Calculated properties

## tetragonal GeYInSe<sub>4</sub> (#119), on the lattice of GeBiInSe4
GGA-PBEsol results
remark: doubtful
N(E) within ~0.2 eV of E<sub>F</sub>: 0.235 states/eV per atom

## cubic cesium thallium chloride (CsTlCl<sub>3</sub>) (#225)
GGA-PBE results
remark: doubtful: it includes the strain energy of another functional's geometry
formation energy: -1.4 eV per atom

## trigonal ZrSiC<sub>2</sub> (#156)
GGA-PBEsol results
formation energy: -0.1 eV per atom

## tetragonal silver lead tin telluride (Ag<sub>2</sub>PbSnTe<sub>4</sub>) (#82), +0.8% biaxial strain in the (001) plane
r²SCAN results
theoretical direct gap E<sub>g</sub>,dir: 0.824 eV

## rock-salt YN (#225)
GGA-PBEsol results
remark: doubtful: the gap is so narrow that the bands may be crossed or inverted
theoretical energy band gap: 0.1 eV
experimental value: band gap 1.5 eV

## tetragonal Ca<sub>4</sub>NSbBr<sub>2</sub> (#119), at 4 GPa
GGA-PBEsol results
cell volume per atom: 24 Å^3/atom

## Sn5Cd3O8 (P4mm)
rev-vdW-DF2 results
cell volume per atom: 18 Å^3/atom

## LiZn2O3 (C2/c)
GGA-PBEsol results
cell volume per atom: 9 Å^3/atom

## tetragonal Sb<sub>2</sub>GaAs<sub>3</sub> (#119)
DFT-LDA results
theoretical energy band gap: 0.0 eV

## TiTaO4 (P-4m2), at 2.5 GPa
GGA-PBEsol results
cell parameter a: 3.449 Å
lattice parameter c: 5.010 Å
density ρ: 8.158 g cm⁻³
⟨d<sub>NN</sub>⟩: 1.976 Å
⟨d⟩ from the Ti site to its 4 NNs: 1.985 Å

## tetragonal indium aluminum arsenide (In<sub>5</sub>AlAs<sub>6</sub>) (#115)
PET-MAD-S 1.6 (machine-learned potential) results
cell volume per atom: 27 Å^3/atom

## Re2N3F3 (C2)
PET-MAD-S 1.6 (machine-learned potential) results
softest optical mode frequency at q = 0 (negative if unstable): 151.1 cm-1

## orthorhombic Nb-Ru-Rh-Co compound NbRuRhCo (#47), +3% biaxial strain in the (001) plane
DFT-LDA results
N(E) within ~0.2 eV of E<sub>F</sub>: 0.978 states/eV per atom
average band velocity magnitude at E<sub>F</sub>: 3.765 10⁵ m/s

## tetragonal lead tin titanium oxide (Pb<sub>2</sub>SnTiO<sub>6</sub>) (#99), started as P4mm
HSE results
theoretical energy band gap: 3.5 eV

## orthorhombic lutetium tantalum oxide (LuTaO<sub>4</sub>) (#65)
GGA-PBEsol results
formation energy: -3.2 eV per atom

## rhombohedral ordered Mg<sub>0.4</sub>Zn<sub>0.6</sub>O (#160), -2% biaxial strain in the (10-10) plane
GGA-PBEsol results
lattice strain perpendicular to the (10-10) planes: 2.142 %

## tetragonal Fe-Co-Ni compound Fe<sub>4</sub>Co<sub>3</sub>Ni (#139)
PET-OMat-S (machine-learned potential) results
bulk modulus K: 168 GPa

## tetragonal ordered Fe<sub>2</sub>Sb<sub>0.5</sub>P<sub>0.5</sub> (#99)
SevenNet-0 (machine-learned potential) results
stiffness matrix element C11: 149.0 GPa
stiffness matrix element C12: 106.3 GPa
stiffness matrix element C13: 92.96 GPa
stiffness matrix element C33: 166.3 GPa
stiffness matrix element C44: -253.8 GPa
highest Γ-point phonon frequency of the simulation cell: 389.8 cm-1

## zinc-blende CdS (#216)
MACE-MPA-0 (machine-learned potential) results
cell volume per atom: 26 Å^3/atom
experimental value: volume 24.81 Å³/atom (diffraction)

## SiS2-type BeBr<sub>2</sub>
r2SCAN+D3(BJ) results
remark: without LO-TO splitting
ω<sub>max</sub>(Γ): 598 cm-1
experimental value: highest zone-centre phonon 585 cm⁻¹ (powder, Raman spectroscopy)

## trigonal ordered W<sub>0.5</sub>Mo<sub>0.5</sub>SSe (#156), +0.75% biaxial strain in the (0001) plane
vdW-DF-C09 results
m<sub>e</sub>*: 0.58 mₑ

## monoclinic magnesium aluminum boride (MgAl<sub>3</sub>B<sub>8</sub>) (#12)
GGA-PBEsol results
formation energy: -0.1 eV per atom

## SnSSe, isolated sheet, +4.8% biaxial strain in its plane
PBE+D3(BJ) results
softest optical mode frequency at q = 0 (negative if unstable): 126.8 cm-1

## trigonal ordered TiSTe<sub>0.5</sub>Se<sub>0.5</sub> (#156)
PBE+D3(BJ) results
cell volume per atom: 21 Å^3/atom